First-principles data

formula	space group	case	experiment	theory	remark	result
CsTl4F5	I-4	-	-	HSE06	-	calculated least direct gap 4.34 eV; density 6.95 g/cm³; energy above competing phases 23 meV/atom
Co2LiO6Te	Fdd2	-	-	r2SCAN+U	-	calculated least direct gap 2.85 eV
potassium copper cobalt fluoride (KCuCoF7)	Imma	-	-	r2SCAN+U	-	calculated least direct gap 0.75 eV
rubidium copper phosphide (RbCu2P)	R-3m	-	-	HSE06	-	calculated least direct gap 2.39 eV; density 3.68 g/cm³; energy above competing phases -5 meV/atom
hafnium tantalum oxide (HfTa2O7)	P21	NSP calculation	-	HSE06	-	calculated least direct gap 5.04 eV; density 8.61 g/cm³
radium barium tantalum oxide (Ra2Ba2Ta2O9)	P-3m1	-	-	HSE06	-	calculated least direct gap 4.78 eV; density 7.77 g/cm³; energy above competing phases 52 meV/atom
KAlS2	C2/c	-	-	HSEsol	-	calculated least direct gap 4.48 eV; density 2.06 g/cm³
thallium indium sulfide	R-3m	-	TlInS2 (monoclinic layered, C2/c): smallest direct gap = 2.28 eV (300 K, optical measurements)	HSE06	-	calculated least direct gap 1.93 eV
BeSiO3	P42/ncm	-	-	HSE06	-	calculated least direct gap 7.36 eV; density 3.28 g/cm³; energy above competing phases 184 meV/atom
arsenious oxide	R3m	-	As2O3 (monoclinic, P21/c): band gap = 4.0 eV	HSE06	-	calculated least direct gap 4.40 eV
LuYTaVO8	C2	-	-	HSE06	-	calculated least direct gap 4.21 eV
radium dichloride	P4/nmm	-	-	HSE06	-	calculated least direct gap 5.68 eV
H6O6SiZn	P1	-	-	r2SCAN+rVV10	-	calculated least direct gap 5.49 eV
ordered Cs0.5Na0.5Si	C2/c	-	-	HSE06	-	calculated least direct gap 1.86 eV
AcMgPTe	P21/c	-	-	HSE06	-	calculated least direct gap 1.43 eV
cesium silver copper telluride (CsAgCu2Te2)	P-1	-	-	HSE06	-	calculated least direct gap 1.27 eV
praseodymium orthoarsenate	I41/a	-	-	HSE06	4f levels left out	calculated least direct gap 6.42 eV
CuLa2S5Sb	Ima2	-	band gap = 2.06 eV	HSE06	-	calculated least direct gap 2.48 eV
Cs4NiO2Br3	P-1	-	-	r2SCAN	-	calculated least direct gap 0.80 eV
manganese ruthenium fluoride (MnRuF5)	C2/c	-	-	r2SCAN	-	calculated least direct gap 0.80 eV
O6Rb2SiTe	P-31c	-	-	HSE06	-	calculated least direct gap 5.09 eV
ytterbium gallium tantalum oxide (Yb2GaTaO6)	P21/c	-	-	PBE	-	calculated least direct gap 0.28 eV
Li2YAgP2	P3m1	-	-	r2SCAN+rVV10	-	calculated least direct gap 1.54 eV
rubidium lanthanum bromide (RbLa2Br5)	I4/mcm	-	-	HSE06	-	calculated least direct gap 0.77 eV